At the PET-OMat-S (machine-learned potential) level, Al₂HfO₆Pb (I4̄2m) (at 10 GPa) shows a mean atomic volume of 10.1 A^3/atom.
According to PET-OMat-S (machine-learned potential), Ge₂HfO₈Si (C2) has a softest optical mode frequency at q = 0 (negative if unstable) of 50.44 1/cm.
At the HSE06@PBE level, ordered RbIn₀.₅Ga₀.₅Se₂ (I4̄2m) shows a theoretical VBM–CBM gap of 2.86 eV.
According to LAK, WMoN2 (Pmm2) (+6.75% shear strain between [010] and [100]) has a DOS within ~0.2 eV of E_F of 0.523 states/eV per atom and a mean Fermi speed of 5.349 10⁵ m/s.
According to rigid-ion Morse (force field), ordered Zr₀.₂₅Ti₀.₇₅O₂ (P2/m) (-1% biaxial strain in the (010) plane) has a mean atomic volume of 10.9 A^3/atom.
In experiments on HfO2 (P21/c), the volume is 11.53 Å³/atom (diffraction). According to SevenNet-0 (machine-learned potential), monoclinic HfO₂ has a mean atomic volume of 11.6 A^3/atom.
At the GFN1-xTB (tight binding) level, zinc-blende CGe (F4̄3m) shows a mean atomic volume of 12.4 A^3/atom.
According to revPBE, ordered Ba₀.₅Sr₀.₅TiO₃ (P4/mmm) (on the lattice of BaSrHf2O6) (remark: doubtful) has a hole effective mass m_h* harmonically averaged over directions of 1.294 m0.
According to LDA+U, ordered GeHf₀.₅Ti₀.₅O₃ (Amm2) (on the lattice of Sn2HfTiO6) has a theoretical minimum direct band gap of 2.546 eV.
According to MS2, MnS (P6₃/mmc) (remark: not the ground state) has a total magnetic moment per atom of 2.35 μB/atom.
According to GGA-PBEsol, CrN₃TiV (P3̄m1) (on the lattice of CrTiNbN3) has an average nearest-neighbor distance ⟨d_NN⟩ of 2.100 angstrom and an average of the 6 shortest interatomic distances from the V site of 2.107 angstrom.
Experimentally, unstrained GaN (P63mc) has a highest zone-centre phonon of 692 cm⁻¹ (300 K, inelastic x-ray scattering). At the GFN1-xTB (tight binding) level, wurtzite GaN (P6₃mc) (+3.6% biaxial strain in the (0001) plane, other dimensions held) (remark: without LO-TO splitting) shows a highest optical phonon frequency at Γ of 433 1/cm.
Measurements on ZnS (phase not stated) at ambient pressure find a static permittivity of 8.7. According to GGA-PBEsol, 15R-ZnS (R3m) (at 9 GPa) has a static dielectric constant of 8.1.
At the GGA-PBEsol level, ordered Hg₀.₂₅Zn₀.₇₅Se₀.₅Te₀.₅ (Pmm2) (+1% uniaxial strain along [100]) shows a longest Zn bond length in the first coordination shell of 2.614 angstrom and a strain averaged over the two transverse directions of -0.315 %.
According to PBE0@PBE, norsethite BaC₂MgO₆ (R3̄c) (at 16 GPa) has a theoretical VBM–CBM gap of 6.97 eV.
According to SevenNet-l3i5 (machine-learned potential), ordered Si₂.₅Ge₀.₅N₄ (Pm) (-2.4% biaxial strain in the (100) plane) has an E_strained − E_unstrained of 17.09 meV per atom and an average in-plane normal stress (+ tensile, − compressive) of -10.64 GPa.